compound; symmetry; system; theory; atomic volume [Å³ per atom]; experiment
LuHfTaO6; #7; -; DFT-PBE; 12.0; -
BaFeI4; I-42m; -; DFT (r2SCAN); 43.6; -
LiCa2AlSn2; #11; ISPIN = 1; DFT-PBE; 25.1; -
lithium selenide (Li2Se); #62; -; DFT (r2SCAN); 16.7; Li2Se (Fm-3m): volume 18.05 Å³/atom (diffraction)
CuRhF6; R-3; -; hybrid DFT (HSE06); 11.7; -
K2MnO3; #63; -; r²SCAN+rVV10; 16.2; -
Ba2Mg14Al3; R-3m; -; DFT (r2SCAN); 24.8; -
Ca4Ti3O10; #139; -; DFT-PBE; 12.1; -
Ti2Pd2Sn; #127; -; DFT (r2SCAN); 17.0; -
Na5Mn4O10; #1; -; r²SCAN+U; 10.5; -
scheelite-type scandium vanadate; -; -; DFT (r2SCAN); 10.4; ScVO4 (I41/amd): volume 11.72 Å³/atom (diffraction)
LiCa2Pd; #225; -; DFT-PBE; 24.5; -
LiAl2; #227; -; DFT (r2SCAN); 18.3; -
cesium thorate (Cs2ThO3); #193; -; r²SCAN+rVV10; 23.0; -
Sc2Au2InBi; #122; -; DFT-PBE; 24.0; -
LaIn3; #221; -; DFT (r2SCAN); 27.1; -